Simulation summary

| Formula | Symmetry | System | Functional | Remark | Result | experiment |
|---|---|---|---|---|---|---|
| ordered Hg<sub>0.5</sub>Zn<sub>0.5</sub>S | #156 | Li replacing Hg, 1 in 9 | PBE0 | - | calculated maximum gap around the Fermi energy 1.412 eV; calculated HOMO-LUMO energy gap ΔE<sub>HL</sub> 0.844 eV; net spin magnetic moment per cell 1 μB; largest atomic spin magnetic moment 0.074 μB | - |
| cubic perovskite NiKF<sub>3</sub> | - | - | PBEsol+U | - | calculated maximum gap around the Fermi energy 4.968 eV; calculated HOMO-LUMO energy gap ΔE<sub>HL</sub> 4.968 eV | band gap 6.2 eV (cubic perovskite, approximate value) |
| B1 AgBr | - | neutral Br vacancy, 32-atom cell | PBE+D3 | - | calculated maximum gap around the Fermi energy 1.317 eV; calculated HOMO-LUMO energy gap ΔE<sub>HL</sub> 0.000 eV | undoped AgBr (Fm-3m): band gap 2.7 eV (indirect) |
| ordered CuGa<sub>0.5</sub>Al<sub>0.5</sub>O<sub>2</sub> | #164 | neutral antisite Cu on the Ga sublattice, under -1.2% of biaxial strain in the (0001) plane, 32-atom cell | HSE06 | - | calculated maximum gap around the Fermi energy 1.634 eV; calculated HOMO-LUMO energy gap ΔE<sub>HL</sub> 0.558 eV; net spin magnetic moment per cell 2 μB; largest atomic spin magnetic moment 0.956 μB | undoped CuGa0.5Al0.5O2 (alloy, R-3m): band gap 2.84 eV (optical absorption) |
| ordered PbS<sub>0.5</sub>Se<sub>0.25</sub>Te<sub>0.25</sub> | #8 | As replacing S (site 2 of 2), 25% As | PBE | doubtful | calculated maximum gap around the Fermi energy 0.318 eV; calculated HOMO-LUMO energy gap ΔE<sub>HL</sub> 0.000 eV | - |
| PAsO<sub>4</sub> | - | nanosheet | revPBE+D3(BJ) | - | calculated maximum gap around the Fermi energy 4.458 eV; calculated HOMO-LUMO energy gap ΔE<sub>HL</sub> 4.458 eV | - |
| sulvanite NbCu<sub>3</sub>S<sub>4</sub> | #215 | Ta replacing Nb, 1 in 4 | HSEsol | - | calculated maximum gap around the Fermi energy 2.594 eV; calculated HOMO-LUMO energy gap ΔE<sub>HL</sub> 2.594 eV | - |
| SiC | #156 | - | rSCAN | - | calculated maximum gap around the Fermi energy 2.143 eV; calculated HOMO-LUMO energy gap ΔE<sub>HL</sub> 2.143 eV | SiC (6H, P63mc): band gap 3.02 eV (indirect) |
| Sn<sub>3</sub>TiO<sub>8</sub> | #65 | - | PBEsol | - | calculated maximum gap around the Fermi energy 1.792 eV; calculated HOMO-LUMO energy gap ΔE<sub>HL</sub> 1.792 eV | - |
| Li2IrReO6 | R-3 | Zn substituting for Li, 12.5% Zn | HSE06 | - | calculated maximum gap around the Fermi energy 0.737 eV; calculated HOMO-LUMO energy gap ΔE<sub>HL</sub> 0.000 eV; net spin magnetic moment per cell 0.998 μB; largest atomic spin magnetic moment 0.243 μB | - |
| SnGe<sub>2</sub>O<sub>6</sub> | #5 | neutral Ge interstitial, 36-atom cell | HSE06@PBE | - | calculated maximum gap around the Fermi energy 2.883 eV; calculated HOMO-LUMO energy gap ΔE<sub>HL</sub> 2.883 eV | - |
| InScAlN3 | P3m1 | - | WC | - | calculated maximum gap around the Fermi energy 1.565 eV; calculated HOMO-LUMO energy gap ΔE<sub>HL</sub> 1.565 eV | - |